According to LDA, ordered SnTe$_{0.75}$Se$_{0.25}$ (space group Pm$\bar{3}$m, no. 221) (remark: doubtful: the cell and its end members may not have kept one structure) has an energy of mixing from SnTe and SnSe in the Fm-3m structure of 22.06 meV/atom.
According to r2SCAN+D3(BJ), a neutral S-on-Sn antisite (site 3 of 4) in SnSSe (space group P3m1) (36-atom cell) has a mean outward shift of the defect site's first shell of neighbours of -0.106 Å and a largest shift of a host atom of 0.115 Å.
At the HSE06 level, the (010) surface of Mg2Nb2O7 (space group C2/m) (8.7 Å film) shows an ionization energy of 8.15 eV.
At the r²SCAN level, a Li substitutional on Ag ($\mathrm{Li_{Ag}}$) (site 1 of 7) in In$_2$Ag$_7$Au$_3$ (space group P3m1, no. 156) (on 1 of 28 sublattice sites) shows a substitution energy of -0.76 eV.
At the r²SCAN level, the (110) surface of BaCuMnSe3 (space group Cmcm) (3.8 Å film) shows a surface energy of 0.39 J/m2.
According to r2SCAN+rVV10, AgCsBr$_2$ (space group P4/nmm, no. 129) has a formation energy of -1.40 eV/atom.
According to HISS, the (001) face of CdBaS$_2$ (space group Pnma, no. 62) (20.7 Å thick layer) has a calculated smallest direct gap of 2.893 eV.
According to r²SCAN, neutral B in an interstitial position ($\mathrm{B_{i}}$) in Al$_2$PtSr (space group R$\bar{3}$m, no. 166) (supercell size: 32 atoms, reference: pure elements) has a formation energy of 0.61 eV.
At the BLYP level, Ir substituting for Pd in MgPdNiO4 (space group Imma) (1 in 4) (remark: doubtful: it includes the strain energy of another functional's geometry) shows a substitution energy of -1.08 eV.
According to revTPSS, hafnon (HfSiO$_4$) has a calculated band gap of 5.47 eV. As measured, HfSiO4 (amorphous) has a band gap of 6.0 eV.
According to HSEsol, a neutral Cl-site vacancy ($\mathrm{V_{Cl}}$) (next to 1 Cd and 2 Mg) in a sheet of Cd$_2$MgCl$_6$ (calculated in a cell of 27 atoms) (remark: doubtful) has an ionization energy of 5.61 eV.
At the PBEsol level, the (11-20) surface of MnHgSe2 (space group R-3m) (10.0 Å film) shows a work function of 4.79 eV.
According to LDA, MoZrTi$_2$Te$_8$ (space group P2/m, no. 10) (remark: not the ground state) has a calculated band gap of 0.00 eV.
At the vdW-DF3-opt1 level, the (010) face of MoW$_2$Ta (space group Imm2, no. 44) (6.7 Å thick layer) (remark: doubtful) shows a density of states within about 0.2 eV of the Fermi level of 1.002 states/eV per atom.
According to PBEsol, Ni10Ag2ZnSb3 (space group P4mm) (middle pair) has a density of states within about 0.4 eV of the Fermi level of 0.646 states/eV per atom and an interaction energy of the pair (negative for attraction) of -0.984 eV.
At the r²SCAN level, the (11$\bar{2}$0) face of B$_2$NP (space group R3m, no. 160) (4.4 Å thick layer) shows a surface energy of 1.02 J/m2.
At the BLYP level, Pb$_3$SnRu$_2$ (space group Fmm2, no. 42) shows a density of states within about 0.4 eV of the Fermi level of 1.049 states/eV per atom and an energy of mixing from RuSn2 and RuPb2 in the I4/mcm structure of 10.03 meV/atom.
At the LDA level, Ag$_4$AuPd (space group C2/m, no. 12) shows a density of states within about 0.4 eV of the Fermi level of 0.289 states/eV per atom.
According to HSE06, the (100) face of Zn$_2$Cd$_3$S$_2$Te$_3$ (space group Imm2, no. 44) (4.3 Å thick layer) has an electron affinity of 3.40 eV.
At the r²SCAN level, a Zn substitutional on Al ($\mathrm{Zn_{Al}}$) (site 2 of 2) in Al$_4$Ga$_3$N$_7$ (space group R$\bar{3}$m, no. 166) (25% Zn doping) shows a lattice constant a of 2.931 Å, a lattice constant c of 50.73 Å, a mean distance from the doped site to its 6 nearest neighbours of 2.167 Å and a change in volume per atom of 2.936 %.
At the r²SCAN level, a neutral Cs-site vacancy ($\mathrm{V_{Cs}}$) in TlCsBr$_2$ (space group R$\bar{3}$m, no. 166) (calculated in a cell of 28 atoms) shows a net spin moment of the cell of 1 μB and a largest spin moment on one atom of 0.079 μB.
At the r²SCAN level, Zn substituting for In in AgInGeS4 (space group I-4) (1 in 5) shows a lattice constant a of 5.913 Å, a lattice constant c of 9.782 Å, a mean distance from the doped site to its 4 nearest neighbours of 2.334 Å and a change in volume per atom of -1.601 %.
According to r2SCAN+D3(BJ)-ATM, a Cd substitutional on Si ($\mathrm{Cd_{Si}}$) in Nb$_3$Si$_2$ (space group P4/mbm, no. 127) (on 1 of 12 sublattice sites) has a substitution energy of 2.68 eV.
According to SCAN, FeAsP (space group P2/m, no. 10) has a calculated band gap of 0.45 eV.
According to MACE-MPA-0+D3(BJ) (machine-learned potential), a Zn substitutional on Ga ($\mathrm{Zn_{Ga}}$) in ordered Ga$_{0.5}$Al$_{0.5}$Te (space group P$\bar{6}$m2, no. 187) (on 1 of 8 sublattice sites) has a substitution energy of 0.20 eV.
According to OFR2, Al$_3$Rh$_2$Ru (space group P4/mmm, no. 123) has a density of states within about 0.4 eV of the Fermi level of 0.303 states/eV per atom.
At the optB88-vdW level, the (010) face of SnRhY$_2$ (space group P2$_1$/m, no. 11) (5.8 Å thick layer) (remark: doubtful: it includes the strain energy of another functional's geometry) shows a surface energy of 1.26 J/m2.
According to r2SCAN+SOC, the (110) surface of L10 CoNi (space group P4/mmm) (8.6 Å film) has a net magnetic moment of 1.33 μB/atom.
According to PBEsol, a neutral Co-site vacancy ($\mathrm{V_{Co}}$) (next to 8 Co and 4 Ni) in Ni$_4$Co$_5$ (space group I4/mmm, no. 139) (calculated in a cell of 27 atoms) has a density of states within about 0.4 eV of the Fermi level of 1.132 states/eV per atom, a spin polarisation near the Fermi level of -59.95 %, a net spin moment of the cell of 30.38 μB and a largest spin moment on one atom of 1.737 μB.
At the BEEF-vdW level, Sb$_2$Te$_3$ (space group C2/m, no. 12) shows a bulk modulus of 21 GPa. As measured, Sb2Te3 (R-3m) has a bulk modulus of 30.2 GPa (powder, high-pressure X-ray diffraction).
At the HISS level, the (10$\bar{1}$0) face of CoMnGe (space group P6$_3$/mmc, no. 194) (10.4 Å thick layer) shows a net magnetic moment of 1.63 μB/atom.
According to r2SCAN+D3(BJ), a neutral Te-site vacancy ($\mathrm{V_{Te}}$) (site 2 of 5) in Bi$_2$Sb$_4$Se$_4$Te$_5$ (space group P1, no. 1) (calculated in a cell of 30 atoms) has a mean outward shift of the defect site's first shell of neighbours of -0.180 Å and a largest shift of a host atom of 0.722 Å.